PET-OMAD-S (machine-learned potential) predicts that alpha-B6O (-1% biaxial strain in the (0001) plane) has a volume of 7 Å³/atom. In the lab, unstrained B6O (R-3m) shows a volume of 7.34 Å³/atom (diffraction). vdW-DF-cx gives cubic SrF2 [Fm-3m] (+1.5% biaxial strain in the (110) plane) a volume of 16 Å³/atom. In experiments on unstrained SrF2 (Fm-3m), the volume is 15.54 Å³/atom (diffraction).